Simulation summary

formula	space group	case	method	remark	result	observed
cubic trilithium bismuthide	-	-	PBEsol	-	elastic stiffness constant C44 43.40 GPa; Poisson's ratio (Voigt–Reuss–Hill average) 0.191	-
HfZr₃Ti₂N₆	P-3m1, No. 164	under uniaxial strain of +2% in the [11-20] direction	SevenNet-l3i5 (machine-learned potential)	-	E_strain 3.997 meV atom⁻¹; applied uniaxial stress (σ > 0 for tension) 5.638 GPa	-
δ′-NbN	P63/mmc	-	rev-vdW-DF2	-	cell volume per atom 11.0 Å³/atom	volume 10.55 Å³/atom (diffraction)
ordered Sn₀.₁Si₀.₉	I-4m2, No. 119	under uniaxial strain of +1% in the [001] direction, other dimensions fixed	PET-MAD-S 1.6 (machine-learned potential)	-	lowest q = 0 optical phonon frequency ν_opt (minus sign if imaginary) 79.40 1/cm	-
In2TeSe	P63mc	-	vdW-DF-C09	-	cell volume per atom 32.5 Å³/atom	-
ordered In₀.₅Ga₀.₅As₀.₅Sb₀.₅	P222₁, No. 17	-	PBE	without LO-TO splitting	highest-frequency Γ mode without LO–TO splitting 210 1/cm	-
BaPb₂Bi₂	P-3m1, No. 164	-	PBE	-	formation energy from the elements -0.35 eV per atom	-
SrNiO₂	Cmcm, No. 63	AFM, alternating (100) planes	LDA	doubtful: it includes the strain energy of another functional's geometry	E − E(FM start) 6.50 meV per Ni atom	-